Simulation summary

At the PBE level, the (112̄0) trigonal In₂GaAlN₄ surface (P3m1, no. 156) (8.4 Å film) shows a surface energy σ of 1.24 J m-2.
According to PBE+D3(BJ), the neutral Se(Mo) defect (next to 6 Se) in hexagonal MoSeTe (P6̄m2, no. 187) (24-atom cell) has an average nearest-neighbor outward relaxation at the defect site of 0.104 Å and a largest displacement magnitude among host-lattice atoms of 0.166 Å.
Experimentally, bulk PbO (P4/nmm) has a smallest direct gap of 2.84 eV (300 K, optical absorption). According to HSE06@PBE, a sheet of PbO (Pmn21) (4 layers) has a calculated Eg^dir of 2.812 eV.
At the HSEsol level, the P(S) defect in a sheet of Pt₃SSe₅ (1 in 4) shows a calculated energy gap between occupied and unoccupied states of 0.957 eV, a total spin moment per cell of 1 Bohr magnetons and a maximum atom-resolved spin moment of 0.225 Bohr magnetons.
According to WC, the (010) orthorhombic PtPdGe₂ surface (Pmc2₁, no. 26) (12.5 Å film) (remark: doubtful: it includes the strain energy of another functional's geometry) has a surface energy σ of 1.89 J m-2.
According to PBE, the (11-20) surface of PbSnS2 (R-3m) (8.4 Å film) has a mean nearest-neighbour distance of 2.681 Å, a slab thickness between the outermost nuclei of 6.650 Å and a minimum nearest-neighbour distance of 2.643 Å.
According to HSE03, orthorhombic RuNbO₄ (F222, no. 22) has a calculated energy band gap of 0.00 eV.
At the PBE level, the (110) tetragonal RuNiAl₃ surface (I4mm, no. 107) (4.4 Å film) shows a surface energy σ of 1.60 J m-2.
At the PBEsol level, a neutral P-on-As antisite in Ga2AlPAs2 (Imm2) (30-atom cell, from the pure elements) shows a defect formation energy of -0.18 eV.
At the r2SCAN level, trigonal TiMoN₂ (P3̄m1, no. 164) shows a unit-cell edge length a of 2.863 Å and a c-axis lattice parameter of 5.543 Å.
According to r2SCAN, the (010) monoclinic NiZnS₄ surface (P2₁/c, no. 14) (5.7 Å film) has a work function Φ of 5.14 eV.
According to r2SCAN, the (112̄0) rhombohedral MgCdS₂ surface (R3̄m, no. 166) (3.8 Å film) has a conduction band minimum below the vacuum level of 3.86 eV.